formula  space group  system  measured  functional  remark  result
CaMgO$_2$ (calcium magnesium dioxide)  Fd-3m, cubic  -  -  revPBE+D3(BJ)  doubtful: it includes the strain energy of another functional's geometry  energy relative to the P4/mmm order -72.17 meV/atom
LaScO$_3$ (lanthanum scandium oxide)  P3m1, trigonal  -  LaScO3 (Pnma): band gap 6.0 eV (onset of optical conductivity)  WC  -  calculated smallest direct gap 3.693 eV
CuAu-ordered GaAlN$_2$  -  -  -  PET-OMat-S (machine-learned potential)  -  shear modulus (Hill average) 115.2 GPa; Young's modulus (Hill average) 285.0 GPa; energy relative to the Pmn21 structure 9.73 meV/atom; Poisson's ratio (Hill average) 0.236; Vickers hardness (empirical estimate) 17.40 GPa; longitudinal speed of sound in a polycrystal 8.494 km/s
Ge$_2$GaSbTe$_5$  Cm, monoclinic  -  -  PBEsol  doubtful: this method may have relaxed the cell to another structure than the given one  formation energy -0.08 eV per atom
ZrSi$_2$O$_6$  C222, orthorhombic  (001)-plane biaxial strain: +2.4%  -  r2SCAN  -  longest distance from Zr to its first shell of neighbours 1.960 Å; strain normal to the (001) plane -3.209 %
zinc-blende gallium bismide  -  uniaxial [110] strain of +0.5%  -  PW91  -  density of states within about 0.2 eV of the Fermi level 0.094 states/eV per atom
Hf$_3$TiS$_8$  -  sheet, in-plane strain: +2%, biaxial  -  HSE06+D3(BJ)  -  calculated smallest direct gap 1.639 eV
L12 Pt$_3$Ga  -  uniaxial [001] strain of +3%  -  revTPSS  doubtful  energy relative to the unstrained cell 9.279 meV/atom
Pb$_2$HfTiO$_6$  R3m, rhombohedral  (11-20)-plane biaxial strain: +0.5%  -  PBEsol  -  volume 13.2 Å³ per atom
NaAgAl$_2$S$_4$  C2/m, monoclinic  at a pressure of 1 GPa  -  HSE06@PBE  -  calculated smallest direct gap 3.366 eV
Ga$_4$As$_3$P  P-43m, cubic  in the unit cell of In$_4$As$_3$P  -  PET-OMat-S+D3(BJ) (machine-learned potential)  -  lowest optical phonon at the zone centre (negative if imaginary) 80.94 cm⁻¹
CdZnS2  Cm  -  -  PET-OMat-S (machine-learned potential)  -  volume 23.0 Å³ per atom
InGa$_2$AlSe$_6$  Cm, monoclinic  -  -  PBE  doubtful  hole mass (harmonic mean over directions) 0.854 m_e
TiMo$_2$Ni$_9$  R3m, rhombohedral  -  -  PBE  -  density of states within about 0.4 eV of the Fermi level 0.876 states/eV per atom
Ge$_2$Si$_3$C$_5$  Cm, monoclinic  -  -  PBE  -  volume 11.2 Å³ per atom
Ge$_2$Sc$_2$O$_5$  P-3m1, trigonal  -  -  r²SCAN+rVV10  -  formation energy -2.28 eV per atom
Er$_2$Fe$_{17}$C  C2/m, monoclinic  -  -  PBE  4f levels left out  calculated gap between filled and empty bands at the mesh's k-points, which can be wider than the band gap (0 if under 0.1 eV) 0.00 eV
AuBiAsBr  R3m, rhombohedral  -  -  SevenNet-0+D3(BJ) (machine-learned potential)  -  formation energy -0.03 eV per atom
InGa$_2$As$_3$  C222$_1$, orthorhombic  -  -  HSE06@PBE  -  calculated smallest direct gap 0.801 eV
Nb$_2$FePt$_3$  R-3m, rhombohedral  -  -  LDA  not the ground state  density of states within about 0.2 eV of the Fermi level 1.348 states/eV per atom; spin polarisation near the Fermi level -17.60 %; largest spin moment on one atom 2.048 μB
RuCo  Pm  +0.75% biaxial strain in the (001) plane  -  PBEsol  -  density of states within about 0.2 eV of the Fermi level 1.363 states/eV per atom; spin polarisation near the Fermi level -10.00 %; largest spin moment on one atom 1.478 μB; energy relative to the unstrained cell 2.679 meV/atom; mean in-plane stress, positive in tension 4.642 GPa
molybdic oxide-II  -  -  MoO3 (molybdite, Pnma): formation enthalpy -745.2 kJ/mol, or -1.931 eV/atom (298 K)  r2SCAN  doubtful: it includes the strain energy of another functional's geometry  formation energy -2.03 eV per atom
Sr2ZrSnO6  I4/m  -  -  PBE0@PBE  -  calculated smallest direct gap 6.785 eV
ThTiB$_4$  Cmmm, orthorhombic  -  -  PBEsol  -  volume 11.2 Å³ per atom
CdZn$_3$Se$_3$Te  Cm, monoclinic  uniaxial strain ∥ [010]: -3.6%, transverse dimensions constant  -  PBEsol  -  calculated smallest direct gap 0.177 eV
FeCo$_9$  Amm2, orthorhombic  uniaxial [010] strain of -2%  -  PBE  -  volume 10.9 Å³ per atom
HfNF  F-43m, cubic  uniaxial [111] strain of -3.6%  -  PBEsol  -  lattice constant a 5.117 Å; density 10.50 g/cm³; mean distance to the nearest neighbour 2.158 Å; shortest distance from Hf to its first shell of neighbours 2.133 Å; longest distance from Hf to its first shell of neighbours 2.243 Å; mean transverse strain 1.500 %
PtGa$_4$  Ccce, orthorhombic  -  -  r2SCAN  doubtful: this method may have relaxed the cell to another structure than the given one  volume 18.3 Å³ per atom
Cu3Au-type Pt$_3$Sn  -  (110)-plane biaxial strain: -0.75%  -  PBEsol  without LO-TO splitting  highest zone-center phonon 180 cm⁻¹
HfO2  P42/nmc  +1% biaxial strain in the (001) plane  unstrained HfO2 (P21/c): volume 11.53 Å³/atom (diffraction)  SevenNet-0 (machine-learned potential)  -  volume 11.5 Å³ per atom
Pt$_7$Si$_4$  Imm2, orthorhombic  at a pressure of 2 GPa  -  MACE-MPA-0 (machine-learned potential)  -  volume 14.8 Å³ per atom
β-trisilicon tetranitride  -  uniaxial [0001] strain of +0.5%  -  r2SCAN  -  energy relative to the unstrained cell 0.411 meV/atom; uniaxial stress, positive in tension 2.643 GPa